Simulation summary

FeCo6Pd in Pmm2 was studied in DFT (PBEsol), where its net magnetization equals 1.59 μ_B/atom. C54 titanium digermanide (ε_biax = +0.5% in the (010) plane) was studied in r²SCAN+SOC, where its V/N equals 16.0 A^3/atom. When unstrained TiGe2 (Fddd) is measured, the volume is 15.97 Å³/atom (diffraction). PdGa in Pm-3m was studied in r2SCAN meta-GGA, where its density ρ equals 10.03 g/cm^3, its average nearest-neighbour interatomic distance equals 2.665 Å, its lattice parameter a equals 3.078 Å and its average Ga-site bond length (8 nearest neighbors) equals 2.665 Å. Zr4N3 in Cmmm (ε_biax = +2.4% in the (001) plane) was studied in HSE06 hybrid DFT, where its density of electronic states g(E) within roughly 0.2 eV on either side of the Fermi level equals 0.336 states/eV per atom. Hf3PtS6Se2 in P3m1 was studied in SCAN0, where its computed band gap equals 2.07 eV. C16H6F4N2O2 in P21/c was studied in PET-OMat-S+D3(BJ) (machine-learned potential), where its lowest q = 0 optical phonon frequency ν_opt (minus sign if imaginary) equals 48.31 cm^-1. Ca3Fe2O4Cl2 in I4/mmm was studied in HSE06 hybrid DFT (remark: doubtful: it includes the strain energy of another functional's geometry), where its ΔE_f equals -2.25 eV atom⁻¹. copper zinc germanium sulfide (Cu2ZnGeS4) in Ama2 was studied in PET-OMat-S (machine-learned potential), where its V/N equals 19.4 A^3/atom.